First-principles data

Crystal; Symmetry; Theory; Mean atomic volume [Å³ per atom]; experiment
rhombohedral InYSe₃; R3m; r2SCAN+rVV10; 29; -
orthorhombic Hg₂Br₃Cl; Pmc2₁; r2SCAN+rVV10; 31; -
cubic RbSbCl₆; F4̄3m; PBE; 36; -
Cd3GaSb3; P42/ncm; r2SCAN+rVV10; 30; -
tetragonal Mn₃Co₂S₄Br₂; P4̄m2; r2SCAN+rVV10; 22; -
tetragonal Rh₂SrSb₂; P4/nmm; PBEsol; 22; -
tetragonal RhBa₂H₅; I4mm; r2SCAN; 16; -
tetragonal Cs₂S; P4₂/mnm; PBE; 56; Cs2S (Pnma): volume = 39.93 Å³/atom (diffraction)